alpha-Sn2P2O7
functional: DFT-HSE06
calculated direct band gap: 4.513 eV

KCoC4O4 (I-4)
functional: BEEF-vdW
orientationally averaged effective hole mass (harmonic average): 4.172 m₀

SrGa2P2 (P6_3/mmc)
functional: DFT (LDA)
remark: doubtful: the gap is so narrow that the bands may be crossed or inverted
calculated direct band gap: 0.293 eV

PdCoSn6 (R-3)
functional: DFT (LDA)
average DOS within approximately ±0.2 eV of the Fermi level: 0.638 states/eV per atom

Mn2Pt10AsP (I4/mmm), no spin
functional: HISS
calculated band gap: 0.00 eV

β-Fe2O3
functional: PBEsol+SOC
remark: doubtful
average DOS within approximately ±0.4 eV of the Fermi level: 0.987 states/eV per atom
highest spin magnetic moment among all atomic sites: 3.222 μ_B
maximum absolute local orbital moment: 0.069 μ_B
lab value: ordered moment = 3.65 μB (for Fe, 10 K, neutron powder diffraction)

LaIrFeB2 (I-4m2), on the lattice of ScIrFeB2
functional: DFT-HSE06
average DOS within approximately ±0.2 eV of the Fermi level: 0.351 states/eV per atom

ZrNb2WSe8 (Pmm2), on the lattice of VNb2WSe8
functional: r2SCAN+D3(BJ)
nearest-neighbor distance averaged over all atoms: 2.566 Å
mean bond length between the Zr site and its 6 nearest neighbours: 2.640 Å